We ran r²SCAN on Bi4NbO8Br (Pbcn) and found that its volume is 16.2 Å³/atom.

When Ce2UO6 (P-3m1) is calculated with r2SCAN+U, the volume is 13.6 Å³/atom.

When orthorhombic erbium ultraphosphate is calculated with r²SCAN, the volume is 12.3 Å³/atom.

We ran r²SCAN on Ba5Al5Si (P-6m2) and found that its volume is 31.4 Å³/atom.

When Ti2Nb6Rh (C2/m) is calculated with r²SCAN, the volume is 17.1 Å³/atom.

We ran r²SCAN on AgRuO4 (P-1) and found that its volume is 12.6 Å³/atom.

We ran r²SCAN on Ba2PtAu3 (Pmm2) and found that its volume is 27.8 Å³/atom.

We ran r2SCAN+rVV10 on RbMgPuSe3 (Cmcm) and found that its volume is 30.4 Å³/atom.

We ran r2SCAN+rVV10 on La6As5S (C2/m) and found that its volume is 28.7 Å³/atom.

We ran r²SCAN on LaPdCuAl2 (P4/nmm) and found that its volume is 19.1 Å³/atom.

We ran r²SCAN on Fe3Co4 (R-3m) and found that its volume is 11.3 Å³/atom.

When Sc6TiS8 (Fm-3m) is calculated with r²SCAN, the volume is 18.5 Å³/atom.

When Ce(TeO3)2 (P21/c) is calculated with r²SCAN, the volume is 15.5 Å³/atom. Experimentally, it has a volume of 15.12 Å³/atom (diffraction).

When Nd4Ge3S12 (R3c) is calculated with r²SCAN, the volume is 22.9 Å³/atom.

We ran r2SCAN+rVV10 on SrPaCl6 (C2/m) and found that its volume is 31.5 Å³/atom.

We ran r²SCAN on La3Ni3Ge2 (Cmcm) and found that its volume is 22.2 Å³/atom.